Computed values

Crystal & Symmetry & System & Theory & Computed VBM–CBM gap [eV] & experiment \\
\hline
tetragonal barium tin zirconium oxide (BaSnZr$_{2}$O$_{6}$) & P4/mmm, no. 123 & at 4 GPa & PBE0@PBE & 5.02 & - \\
trigonal ordered Ge$_{0.0625}$Si$_{0.9375}$ & P3m1, no. 156 & +3.6% shear strain between [0001] and [11-20] & HSE06@PBE & 0.85 & - \\
monoclinic calcium lanthanum palladium germanide (CaLaPd$_{4}$Ge$_{4}$) & C2/m, no. 12 & +1.5% uniaxial strain along [010] & DFT-PBEsol & 0.00 & - \\
monoclinic ordered Sn$_{0.4}$Ge$_{0.6}$Se$_{0.2}$Te$_{0.8}$ & Cm, no. 8 & - & DFT (LDA) & 0.16 & - \\
tetragonal yttrium gadolinium vanadium oxide (YGdV$_{2}$O$_{6}$) & P4/mmm, no. 123 & on the lattice of LaGdV2O6 & vdW-DF-cx+U & 0.00 & - \\
Ta3NbC4 & C2/m & +1.6% uniaxial strain along [010], other dimensions held & DFT (LDA) & 0.00 & - \\
monoclinic ordered Mg$_{0.5}$Zn$_{0.5}$VF$_{5}$ & C2, no. 5 & - & LAK & 1.20 & - \\
monoclinic VBrCl & Cm, no. 8 & at 0.5 GPa & DFT (LDA) & 0.84 & - \\
MgCdTe2 & P3m1 & +1.5% uniaxial strain along [11-20] & PBE0@PBE & 2.87 & - \\
hexagonal magnesium palladium oxide (Mg$_{2}$Pd$_{3}$O$_{8}$) & P6$_{3}$mc, no. 186 & - & PBE0@PBE & 3.21 & - \\
rhombohedral Mg$_{2}$AsI & R3m, no. 160 & - & hybrid DFT (HSE06) & 1.52 & - \\
rock-salt caesium bromide & - & -4.5% biaxial strain in the (001) plane, other dimensions held & hybrid DFT (HSE06) & 5.60 & unstrained CsBr (Pm-3m): band gap = 7.3 eV \\
orthorhombic intermetallic AuCo$_{9}$In$_{2}$ & Cmmm, no. 65 & at 6 GPa & optB88-vdW & 0.00 & - \\
hexagonal ordered Si$_{0.5}$Sn$_{0.5}$ & P6$_{3}$mc, no. 186 & - & hybrid DFT (HSE06) & 0.70 & - \\
orthorhombic ordered Ge$_{0.25}$Si$_{0.75}$O$_{2}$ & Immm, no. 71 & - & DFT-PBE & 3.86 & - \\
trigonal ordered Ge$_{0.25}$Si$_{0.75}$ & P3m1, no. 156 & - & GW (G0W0 from PBE) & 0.88 & - \\
Ga$_{6}$Se$_{5}$S & - & 2D sheet & GLLB-SC & 3.60 & - \\
cadmium gallium oxide spinel & - & +1% biaxial strain in the (001) plane, other dimensions held & HSE06@PBE & 3.15 & unstrained CdGa2O4 (Fd-3m): band gap = 3.5 eV (powder, diffuse reflectance) \\
rhombohedral lunar caustic & R$\bar{3}$c, no. 167 & on the lattice of NaNO3 & DFT-PBEsol & 1.50 & - \\
wurtzite beryllium monosulfide & - & - & GW (G0W0 from LDA) & 5.21 & BeS (F-43m): band gap = 5.5 eV \\
orthorhombic K$_{4}$Ag$_{2}$AsBi & Amm2, no. 38 & +1.5% biaxial strain in the (001) plane & HSE06@PBE & 1.57 & - \\
rhombohedral ordered MgSn$_{0.5}$Ge$_{0.5}$O$_{3}$ & R3, no. 146 & - & vdW-DF-C09 & 3.11 & - \\
rhombohedral ordered In$_{0.8}$Al$_{0.2}$P & R3m, no. 160 & -3% biaxial strain in the (0001) plane, other dimensions held & DFT-PBE & 0.96 & In0.8Al0.2P (P63mc): band gap = 1.8 eV (nanostructure, 300 K, broad cathodoluminescence peak assigned to the shell) \\
tetragonal barium zirconium lead oxide (Ba$_{2}$ZrPbO$_{6}$) & P4/mmm, no. 123 & - & HSEsol & 1.47 & - \\
GeBi2Te4 & - & sheet, +2% biaxial strain in its plane & DFT (r2SCAN) & 1.06 & - \\
ferroelectric lithium metatantalate & R3c, no. 161 & - & DFT-PBE & 3.70 & band gap = 4.6 eV \\
1T-hafnium(IV) selenide & - & -3% biaxial strain in the (0001) plane & r2SCAN+rVV10 & 0.33 & unstrained HfSe2 (P-3m1): band gap = 1.1 eV \\
trigonal ordered SnS$_{1.5}$Se$_{0.5}$ & P3m1, no. 156 & - & HSE06@PBE & 1.48 & - \\
LaTaO4 & P-4m2 & - & hybrid DFT (HSE06) & 3.56 & - \\
orthorhombic TaCu$_{3}$Se$_{2}$S$_{2}$ & Cmm2, no. 35 & +2% biaxial strain in the (001) plane & DFT (LDA) & 1.52 & - \\
A15 GaNb$_{3}$ & Pm$\bar{3}$n, no. 223 & - & DFT-PBEsol & 0.00 & band gap = 0 eV (a metal, no gap) \\
Ti2ZrS3Se3 & P3m1 & on the lattice of Hf2ZrS3Se3 & PBE+D3(BJ) & 0.00 & - \\